C12H8MnN10 (P-1): calculated and measured properties

### Volume
| source | value | notes |
|---|---|---|
| r2SCAN+rVV10 | 11.29 Å³/atom | calculated |
| measured | 12.55 Å³/atom | 293 K, diffraction |